| Compound | Symmetry | Functional | Result | lab value |
|---|---|---|---|---|
| LiNbO3-type MgSiO3 | - | MACE-MPA-0 (machine-learned potential) | C44 120.2 GPa; polycrystalline Poisson's ratio ν (Hill average) 0.243; longitudinal sound velocity vl (polycrystalline) 10.12 km/s; S-wave velocity of the polycrystalline material 5.892 km/s; Debye temperature from elastic wave velocities 948.0 K | MgSiO3 (Pnma): longitudinal speed of sound = 11.03 km/s (isotropic average of Brillouin elastic constants); MgSiO3 (bridgmanite, Pnma): transverse speed of sound = 6.69 km/s; MgSiO3 (enstatite, Pbca): Debye temperature = 731 K (298 K, from elastic constants, from room-temperature elastic moduli); MgSiO3 (orthorhombic): Poisson's ratio = 0.216 (single crystal, 298 K, Hill average from single-crystal elastic constants, Brillouin scattering) |
| In6La | P4/nbm, No. 125 | MACE-MPA-0 (machine-learned potential) | C44 10.93 GPa; polycrystalline Poisson's ratio ν (Hill average) 0.379; longitudinal sound velocity vl (polycrystalline) 2.984 km/s; S-wave velocity of the polycrystalline material 1.318 km/s; Debye temperature from elastic wave velocities 146.1 K | - |
| AuLuPF | R3m, No. 160 | PET-MAD-S 1.6 (machine-learned potential) | C44 31.28 GPa; polycrystalline Poisson's ratio ν (Hill average) 0.360; longitudinal sound velocity vl (polycrystalline) 4.471 km/s; S-wave velocity of the polycrystalline material 2.092 km/s; Debye temperature from elastic wave velocities 276.2 K | - |
| MgCd2Se3 | P3m1, No. 156 | PET-OMAD-S (machine-learned potential) | C44 11.94 GPa; polycrystalline Poisson's ratio ν (Hill average) 0.375; longitudinal sound velocity vl (polycrystalline) 3.706 km/s; S-wave velocity of the polycrystalline material 1.659 km/s; Debye temperature from elastic wave velocities 184.7 K | - |
| Pb2SSe | R-3m, No. 166 | PET-OMat-S (machine-learned potential) | C44 38.24 GPa; polycrystalline Poisson's ratio ν (Hill average) 0.283; longitudinal sound velocity vl (polycrystalline) 3.243 km/s; S-wave velocity of the polycrystalline material 1.784 km/s; Debye temperature from elastic wave velocities 193.7 K | - |
| B2 ScRu | Pm-3m, No. 221 | PBEsol | C44 47.74 GPa; unscreened plasma energy averaged over polarisation directions 7.571 eV; directionally averaged resistivity–mean free path product 6.182 10⁻¹⁶ Ω m²; polycrystalline Poisson's ratio ν (Hill average) 0.337; longitudinal sound velocity vl (polycrystalline) 5.548 km/s; S-wave velocity of the polycrystalline material 2.754 km/s | - |
| Mg2GeZnO4 | P4mm, No. 99 | SevenNet-l3i5 (machine-learned potential) | C44 1.14 GPa; polycrystalline Poisson's ratio ν (Hill average) 0.291 | - |
| HfSmSi | I4/mmm, No. 139 | MACE-MPA-0 (machine-learned potential) | C44 37.74 GPa | - |
| ZnCd3Se3Te | P3m1, No. 156 | PET-OMAD-S (machine-learned potential) | C44 13.43 GPa; polycrystalline Poisson's ratio ν (Hill average) 0.358; longitudinal sound velocity vl (polycrystalline) 3.554 km/s; S-wave velocity of the polycrystalline material 1.671 km/s; Debye temperature from elastic wave velocities 184.2 K | - |
| Sn2Si4CGe5 | P3m1, No. 156 | PET-OMat-S (machine-learned potential) | C44 33.84 GPa; polycrystalline Poisson's ratio ν (Hill average) 0.300; empirical Vickers hardness estimate 4.452 GPa; longitudinal sound velocity vl (polycrystalline) 4.796 km/s; S-wave velocity of the polycrystalline material 2.562 km/s; Debye temperature from elastic wave velocities 302.6 K | - |
| Al4PAs3 | P-4m2, No. 115 | GFN1-xTB (tight binding) | C44 40.28 GPa; polycrystalline Poisson's ratio ν (Hill average) 0.309; empirical Vickers hardness estimate 4.544 GPa; longitudinal sound velocity vl (polycrystalline) 5.574 km/s; S-wave velocity of the polycrystalline material 2.932 km/s; Debye temperature from elastic wave velocities 350.7 K | - |
| MoRuSi | F-43m | PBEsol | C44 100.0 GPa; polycrystalline Poisson's ratio ν (Hill average) 0.343; longitudinal sound velocity vl (polycrystalline) 6.551 km/s; S-wave velocity of the polycrystalline material 3.204 km/s; Debye temperature from elastic wave velocities 426.3 K | - |